First-principles data

r²SCAN run on V3W2 (C2/m, #12) finished: volume = 14.3 Å³/atom
r²SCAN run on SbAsO4 (P21/c, #14) finished: volume = 13.9 Å³/atom; vs observed: SbAsO4 (P21/m): volume = 14.65 Å³/atom (diffraction)
r²SCAN run on CoNi6Pt5 (Immm) finished: volume = 12.8 Å³/atom
r2SCAN+rVV10 run on Cs3SbO4 (Pnma) finished: volume = 24.8 Å³/atom
r²SCAN run on Ti2MoPd (P4/mmm, #123) finished: volume = 15.6 Å³/atom
r²SCAN run on NiRh5Zn2B2 (P4/mbm, #127) finished: volume = 12.1 Å³/atom
r²SCAN run on ScPS (P4/nmm, #129) finished: volume = 16.6 Å³/atom
r2SCAN+rVV10 run on Fr2YInCl6 (Fm-3m, #225) finished: volume = 35.3 Å³/atom
r2SCAN+rVV10 run on CsTl2NbSe4 (I222) finished: volume = 34.9 Å³/atom
r2SCAN+rVV10 run on LaYAs (I4/mmm, #139) finished: volume = 25.6 Å³/atom
r2SCAN+rVV10 run on RbNaTaCl6 (P-31c, #163) finished: volume = 30.7 Å³/atom
r2SCAN+rVV10 run on C7H17NO2Si (P21) finished: volume = 8.5 Å³/atom